Crystal & Space group & System & Method & Mean atomic volume [Å³/atom] & measured \\
\hline
fluorite-type CuAl2 & - & - & PET-OMAD-S (machine-learned potential) & 15.7 & CuAl2 (I4/mcm): volume 14.96 Å³/atom (diffraction) \\
half-Heusler TiPtGe & - & - & LDA & 16.9 & - \\
ordered Ge0.75Si0.25 & P-4m2 & - & AM05 & 22.3 & - \\
zinc-blende InP & F-43m & -0.75% biaxial strain in the (111) plane & WC & 25.6 & unstrained InP (F-43m): volume 25.03 Å³/atom (diffraction) \\
Ga3NP2 & P3m1 & - & PET-OMAD-S (machine-learned potential) & 17.0 & - \\
zinc-blende Si0.5Ge0.5 & F-43m & - & LDA & 20.6 & - \\
Mg2RhAu & P4/mmm & - & r²SCAN & 15.8 & - \\
GeSiC2 & R3m & -1.2% biaxial strain in the (11-20) plane & PBEsol & 11.3 & - \\